Calculated properties

## RbAgMgCl4 (I4mm)
DD-r²SCANH results
calculated E_gap: 5.90 eV

## PNO2F6 (No. 65), at a pressure of 1 GPa
r²SCAN+D3(BJ) results
calculated E_gap: 3.81 eV

## SrBaSeSO8 (No. 156), biaxially strained by -1% in the (10-10) plane
vdW-DF-cx results
calculated E_gap: 4.11 eV

## NbTaP2 (No. 25), +1.5% biaxial (010) strain at constant perpendicular cell length
HSE12s results
calculated E_gap: 0.00 eV

## B2 LaMg
HISS results
calculated E_gap: 0.00 eV
measured: band gap = 0 eV (a metal, no gap)

## In3ScY2Se6 (No. 12)
LDA results
calculated E_gap: 0.45 eV

## ZnCaBaCs2Se4 (No. 8)
HSE06 results
calculated E_gap: 2.54 eV

## LaTeO (No. 139)
HSE06 results
calculated E_gap: 1.22 eV

## MgNb2O6 (magnesium niobate) (No. 12), lattice parameters set to MgV2O6 values
HSE06 results
calculated E_gap: 5.52 eV
measured: unstrained MgNb2O6 (Pbcn): optical gap = 4.2 eV (single crystal, 15 K, optical absorption edge)

## Rb3ClBr2 (No. 164)
GGA-PBEsol results
calculated E_gap: 4.32 eV

## Zn2Sr3Ba (No. 99), +2% [001] uniaxial strain
HSE06 results
calculated E_gap: 0.00 eV

## In2Al2AsBi3 (P3m1)
LC-ωPBE results
calculated E_gap: 3.76 eV

## PdSrSiGe2 (No. 42)
HSE06 results
calculated E_gap: 0.00 eV

## In2RhCoO8 (No. 2)
GGA-PBEsol results
calculated E_gap: 0.00 eV

## 2H-CuAlO2 (P63/mmc), +2% biaxial strain in the (11-20) plane
HSE06 results
calculated E_gap: 3.24 eV

## CuZr2B2 (No. 65), lattice parameters set to Ti2CuB2 values
GGA-PBEsol results
calculated E_gap: 0.00 eV